First-principles data

Compound & Space group & System & Functional & Remark & Result & expt. \\
\hline
ZrWMo$_2$N$_4$ & P2/m, monoclinic & biaxially strained by +2% in the (010) plane & DFT-PBEsol & - & volume 11 Å³/atom & - \\
HfGeO$_4$ & Cmmm, orthorhombic & - & DFT-PBE & doubtful & mean distance from the Hf site to its 6 nearest neighbours 2.074 Å & - \\
Ni$_3$Cu$_2$Al$_5$ & P4/mmm, tetragonal & uniaxial [110] strain of +1.5% & SCAN & doubtful: the k-mesh, or the interpolation on it, may be too coarse & density of states within about 0.2 eV of the Fermi level 0.258 states/eV per atom & - \\
Ga3As2Sb & I-4m2 & - & MS2 & - & calculated band gap 0.4 eV & - \\
TaNbC2 & P3m1 & on the lattice of TaNbN2 & DFT-PBE & - & density of states within about 0.2 eV of the Fermi level 0.665 states/eV per atom; mean Fermi velocity 4.084 10⁵ m/s & - \\
GeO2 & I41/amd & - & DFT (LDA) & without LO-TO splitting & highest zone-center phonon frequency 825 cm-1 & GeO2 (rutile-type, P42/mnm): highest zone-centre phonon = 873 cm⁻¹ (300 K, micro-Raman spectroscopy) \\
CdHgSSe & P3m1 & -2% biaxial strain in the (0001) plane & PET-OMAD-S (machine-learned potential) & without LO-TO splitting & highest zone-center phonon frequency 263 cm-1 & - \\
K$_2$VCS & P-6m2, hexagonal & - & DFT-PBE & - & density of states within about 0.2 eV of the Fermi level 0.657 states/eV per atom; spin polarisation near the Fermi level 53.79 %; largest spin moment on one atom 1.375 μB & - \\
CaHfPd$_4$P$_4$ & C2/m, monoclinic & uniaxial [010] strain of +2% & MACE-MPA-0 (machine-learned potential) & - & volume 16 Å³/atom & - \\
TaRuCo$_2$ & P4/mmm, tetragonal & - & PET-OMat-S (machine-learned potential) & - & shear modulus (Hill average) 118.5 GPa; Young's modulus (Hill average) 304.6 GPa; elastic constant C11 336.6 GPa; elastic constant C12 218.4 GPa; elastic constant C13 169.3 GPa; elastic constant C33 340.7 GPa & - \\
clinoenstatite (MgSiO3) & P21/c & +3.38% shear strain between [010] and [001] & DFT-PBE & - & mean distance to the nearest neighbour 1.709 Å; shortest distance from Mg to its first shell of neighbours 1.998 Å; longest distance from Mg to its first shell of neighbours 2.581 Å & - \\
La$_4$SbAs$_3$ & Pm-3m, cubic & - & PET-MAD-S 1.6 (machine-learned potential) & without LO-TO splitting & highest zone-center phonon frequency 164 cm-1 & - \\